SiO₂ (Ia3̄d, no. 230), (111) plane strained biaxially by +0.75% / DFT (PBEsol) (remark: without LO-TO splitting) / ω_max(Γ): 1185 cm⁻¹ [lab value: unstrained SiO2 (rutile (stishovite), P42/mnm): highest zone-centre phonon 967 cm⁻¹ (Raman scattering)]
delafossite InCuO₂ (R3̄m, no. 166) / DFT-LDA (remark: without LO-TO splitting) / ω_max(Γ): 684 cm⁻¹ [lab value: highest zone-centre phonon 678 cm⁻¹ (3-layer polytype, powder, Raman)]
Bi₂ScKO₆ (R3, no. 146) / SevenNet-0 (machine-learned potential) (remark: without LO-TO splitting) / ω_max(Γ): 500 cm⁻¹
TiCu₂Sr₂Se₅ (C2/m, no. 12) / PET-OMat-S (machine-learned potential) (remark: without LO-TO splitting) / ω_max(Γ): 214 cm⁻¹
Ta7Mo (Pmmm) / MACE-MPA-0 (machine-learned potential) (remark: without LO-TO splitting) / ω_max(Γ): 174 cm⁻¹
ZrHfAg₂Y₂S₈ (C2/m, no. 12) / MACE-MPA-0 (machine-learned potential) (remark: without LO-TO splitting) / ω_max(Γ): 327 cm⁻¹
GaNi₂Co (P4/mmm, no. 123) / DFT-LDA (remark: without LO-TO splitting) / ω_max(Γ): 296 cm⁻¹
Ni₃Co₃IrMo (P4̄m2, no. 115) / r2SCAN meta-GGA (remark: doubtful; without LO-TO splitting) / ω_max(Γ): 252 cm⁻¹
PtRu₅W₂ (Amm2, no. 38) / PET-OMat-S (machine-learned potential) (remark: without LO-TO splitting) / ω_max(Γ): 247 cm⁻¹
PbBe₃S₄ (P4̄3m, no. 215) / HSE06 hybrid DFT (remark: without LO-TO splitting) / ω_max(Γ): 496 cm⁻¹
Nb₇V₃ (C2/m, no. 12) / DFT (PBEsol) (remark: without LO-TO splitting) / ω_max(Γ): 233 cm⁻¹
C₁₀H₁₈Br₂N₄S₂Sn (P1̄, no. 2), at p = 1 GPa / r²SCAN+D3(BJ) (remark: without LO-TO splitting) / ω_max(Γ): 3435 cm⁻¹